Calculated properties

LiSc2TaO6 (R3), +0.75% biaxial strain in the (0001) plane / hybrid DFT (HSE06) / calculated band gap 5.98 eV
AgBS2 (I-42d), -1% isotropic strain within the (001) plane / M06-HF / calculated band gap 7.88 eV
Ti2Au3 (P4/nmm) / DFT (LDA) / calculated band gap 0.00 eV
ZrSe2 (R-3m), ε_biax = +1.5% in the (0001) plane, all other strains zero / optB88-vdW / calculated band gap 0.40 eV; vs lab value: unstrained ZrSe2 (1T, P-3m1): band gap = 1.2 eV
InGa2AlP4 (P3m1) / evGW0@r²SCAN / calculated band gap 2.16 eV
Cd2Zr3O8 (C2/m), -0.8% uniaxial deformation along [001] / HISS+SOC / calculated band gap 5.74 eV
reidite (ZrSiO4) / DFT (PBEsol) / calculated band gap 4.25 eV; vs lab value: ZrSiO4 (body-centred tetragonal, I41/amd): band gap = 6.5 eV (approximate)
chalcopyrite MgSiN2 (I-42d) / hybrid DFT (HSE06) / calculated band gap 4.74 eV; vs lab value: MgSiN2 (wurtzite-type superstructure, orthorhombic, Pna21): band gap = 5.6 eV (powder, X-ray absorption and emission spectroscopy)